Computed values

DFT (PBEsol) predicts that SnGe3 (Cm) has a volume per atom of 25.6 Å3/atom. DFT (PBEsol) predicts that Rb2GeSe3 (C2/m) (-0.8% uniaxial strain along [001]) has a volume per atom of 33.5 Å3/atom. In experiments on unstrained Rb2GeSe3 (C2/m), the volume is 33.99 Å³/atom (diffraction). HSE06@PBE predicts that B12GeC2 (Cm) (-2.4% uniaxial strain along [001]) has a calculated band gap of 3.43 eV. PBEsol+D3(BJ) predicts that an atomically thin sheet of SSeSn (uniaxially strained in-plane by -0.75%, normal to a shortest lattice vector) (remark: doubtful) has an ionisation energy of 6.35 eV. r2SCAN+rVV10+SOC gives Nb2Zr3N5 (R-3m) (remark: doubtful: it includes the strain energy of another functional's geometry) an enthalpy of formation of -1.69 eV/atom. PBE0@PBE gives rhombohedral Li1 N1 O3 (R-3c, no. 167) (+1% uniaxial strain along [11-20], other dimensions held) a calculated band gap of 6.03 eV. DFT (LDA) predicts that O<sub>6</sub>Si<sub>2</sub>Sn (C2) has a hole eff. mass (directional harmonic avg.) of 2.961 m0. MACE-MPA-0 (machine-learned potential) predicts that AlLu<sub>3</sub>N (Pm-3m) has a volume per atom of 20.0 Å3/atom. HSE06@PBE gives θ-Al2O3 (C2/m) (-2% biaxial strain in the (001) plane) a calculated direct band gap of 6.870 eV. Experiment gives unstrained Al2O3 (α (sapphire), R-3c) a band gap of 8.8 eV. DFT (PBE) predicts that Sn4GeSi3 (R3m) (-1% biaxial strain in the (0001) plane) has a near-Fermi-level density of states (DOS, window half-width ≈ 0.2 eV) of 0.222 states/eV per atom. DFT (PBE) predicts that Ni<sub>3</sub>Pt (C2/m) has a near-Fermi-level density of states (DOS, window half-width ≈ 0.2 eV) of 1.571 states/eV per atom, a spin polarization near the Fermi level of -72.77 % and a max. atomic spin moment m<sub>s</sub> of 0.741 Bohr magnetons. DFT (PBE) predicts that Cu5S4Se (R3m) has a near-Fermi-level density of states (DOS, window half-width ≈ 0.2 eV) of 0.851 states/eV per atom. DFT (PBE) gives ScSi2TaO8 (I-4m2) (+2% uniaxial strain along [001], other dimensions held) a calculated band gap of 3.44 eV. DFT (PBEsol) gives tetragonal CaTiO3 (I4/mcm) (-2% uniaxial strain along [110]) (remark: doubtful) an average electron effective mass of 0.80 m0. DFT (PBE) predicts that CdHgSSe (R3m) has a min. optical phonon freq. at Γ (imag. as negative) of 28.74 cm-1. DFT (LDA) gives C<sub>5</sub>Ge (P3m1) (+2.4% biaxial strain parallel to (0001), zero out-of-plane strain) (remark: doubtful) an average electron effective mass of 0.43 m0. GW (G0W0@LDA) predicts that BiScO3 (P3m1) has a calculated direct band gap of 2.265 eV. MACE-MPA-0 (machine-learned potential) gives AlBiLa<sub>2</sub>O<sub>6</sub> (Fm-3m) a volume per atom of 13.9 Å3/atom. RPBE predicts that InP (P-6m2) has a volume per atom of 22.6 Å3/atom. In experiments on InP (F-43m), the volume is 25.27 Å³/atom (diffraction). DFT (PBEsol) gives PtCu (R-3m) (on the lattice of PtAg) (remark: doubtful) a near-Fermi-level density of states (DOS, window half-width ≈ 0.2 eV) of 0.478 states/eV per atom. hybrid DFT (HSE06) gives a sheet of WMoO6 a calculated direct band gap of 1.882 eV. r2SCAN+rVV10 gives Ba2Bi2Te5 (P-3m1) a near-Fermi-level density of states (DOS, window half-width ≈ 0.2 eV) of 1.085 states/eV per atom. DFT (LDA) predicts that LiSbS2 (Pmmm) has a min. optical phonon freq. at Γ (imag. as negative) of -82.75 cm-1. DFT (PBEsol) predicts that PtGe (Pnma) (on the lattice of NiGe) has a min. optical phonon freq. at Γ (imag. as negative) of 103.2 cm-1. DFT (r2SCAN) predicts that SSeW (P-3m1) (remark: doubtful: it includes the strain energy of another functional's geometry) has an enthalpy of formation of -0.73 eV/atom. PBE+D3(BJ) gives ordered RuBr<sub>1.5</sub>I<sub>1.5</sub> (Amm2) ((100) biaxial strain, ε = +0.8%) a volume per atom of 29.1 Å3/atom. DFT (PBEsol) gives Fe7Co5Ni2 (P2/m) (-1% uniaxial strain along [001]) a volume per atom of 10.9 Å3/atom. DFT (PBE) gives Ge<sub>2</sub>HfO<sub>8</sub>Ti (Pmm2) a calculated direct band gap of 1.989 eV. PBE+U predicts that Ba<sub>4</sub>MnO<sub>12</sub>Os<sub>2</sub> (R3m) has a lattice parameter a of 5.834 angstrom and a c-axis lattice parameter of 28.74 angstrom. WC+SOC predicts that CdLiPtSn (F-43m) (fixed LiMgPtSn cell) has a calculated band gap of 0.00 eV. DFT (r2SCAN) predicts that NbO<sub>7</sub>Y<sub>3</sub> (Cmmm) (under 20 GPa) has a calculated band gap of 3.16 eV. DFT (PBEsol) gives calcite-type BInO<sub>3</sub> ((0001) biaxial strain, ε = -1%) a volume per atom of 10.4 Å3/atom. Experiment gives unstrained BInO3 (R-3c) a volume of 10.36 Å³/atom (296 K, diffraction).